We ran DFT-PBEsol on Ti3VC2Ga2 in P3m1 and found that its elastic constant C33 is 288.5 GPa, its elastic constant C44 is 124.2 GPa, its Poisson's ratio (Hill average) is 0.207, its longitudinal speed of sound in a polycrystal is 7.334 km/s, its transverse speed of sound in a polycrystal is 4.456 km/s and its elastic Debye temperature is 625.8 K.
When ordered MgSe0.5Te0.5 in R-3m is calculated with PET-OMAD-S (machine-learned potential) (remark: without LO-TO splitting), the top optical phonon is 297 cm⁻¹.
When h-BN in P63/mmc (+4.5% shear strain between [11-20] and [1-100]) is calculated with rVV10 (remark: without LO-TO splitting), the top optical phonon is 1351 cm⁻¹. As measured, unstrained BN (hexagonal layered (h-BN), P63/mmc) has a highest zone-centre phonon of 1365 cm⁻¹ (powder, Raman spectroscopy).
When ordered SrPdSb0.75As0.25 in Imm2 is calculated with DFT-r2SCAN, the volume is 26.5 Å³ per atom.
We ran evGW0@r2SCAN on CaGeP2 in I-42d and found that its calculated smallest direct gap is 2.366 eV.
We ran mBEEF on HfZrB4 in P6/mmm and found that its energy of formation is -1.02 eV per atom.
We ran DFT-PBEsol on ordered Hg0.8Cd0.2S0.6Se0.4 in I4mm and found that its lowest optical phonon at the zone centre (negative if imaginary) is 28.55 cm⁻¹.
When ordered In0.4Ga0.6As in Imm2 is calculated with mTASK, the calculated smallest direct gap is 0.904 eV. Experiment gives In0.4Ga0.6As (alloy, F-43m) a band gap of 0.9 eV (polycrystal, direct, n-type, extrapolated to 0 K, optical absorption).